First-principles data

- Lu2Mg3Ti2GeO12 (space group I41/acd, no. 142): r²SCAN net magnetization 0.00 μB/atom
- Nb2BSe (space group P63/mmc, no. 194): r²SCAN K0 174 GPa
- ZrSn2O6 (space group Cmmm, no. 65): r2SCAN, quasi-harmonic to first order direction-averaged linear expansion coefficient αL(300 K) computed with the r2SCAN functional 3.2 ppm/K, thermodynamic Gruneisen parameter γth at T = 300 K from the r2SCAN meta-GGA 0.76, isochoric temperature derivative of pressure at 300 K from r2SCAN 1.90 MPa/K
- KNa3Ta4Si8O28 (space group P1, no. 1): HSE calculated minimum direct band gap 5.56 eV, calculated band gap in the presence of spin-orbit coupling 5.44 eV
- Ba3TiRuO6 (space group R-3c): GGA-PBEsol net magnetization 0.00 μB/atom
- Ta3Sn (space group Cmcm), (010) surface: GGA-PBEsol vacuum work function 4.20 eV
- Pd4H3 (space group Cmmm, no. 65): GGA-PBEsol atomic volume 9.3 Å³ per atom
- YReCo (space group Imma): r²SCAN maximum on-site magnetic moment 1.59 μ_B, μ_0M_s 0.00 T, absolute DOS spin polarization at EF 0.00 %, lowest energy among non-FM spin configurations, referenced to FM -10 meV per magnetic atom
- RuBe3AlB (space group R3m, no. 160): r2SCAN+rVV10 ΔEf -0.42 eV atom⁻¹
- V2Mo2O11 (space group C2): r2SCAN+U high-frequency dielectric constant 5.32, lowest optical phonon frequency 67 cm^-1, frequency of the highest optical mode at the Γ point (LO–TO splitting included) 1073 cm^-1, largest principal refractive index 2.54, largest principal value of Z*(Mo) 10.41 e
- HfO2 (space group P42/nmc): GGA-PBEsol atomic volume 10.9 Å³ per atom; vs expt.: HfO2 (P21/c): volume 11.53 Å³/atom (diffraction)
- W2TeSeS2 (space group Cm): r2SCAN+rVV10 largest eigenvalue of κ_lat (r2SCAN, phonon BTE, T = 300 K) 45.86 W/m·K
- Pt5ZnAs (space group P4/mmm, no. 123), (113)-oriented surface: r²SCAN E_surf 1.43 J m-2
- KNbO2 (space group P63/mmc, no. 194): r2SCANh ΔEf -2.33 eV atom⁻¹
- NiPt2O6 (space group C2/c, no. 15): r2SCANh calculated minimum direct band gap 2.10 eV, calculated band gap in the presence of spin-orbit coupling 2.03 eV, ρ 8.14 g/cm^3, E_hull (compound itself excluded from the hull) 116 meV/atom
- LiZr3C2ON (space group P4/mmm): r²SCAN K0 209 GPa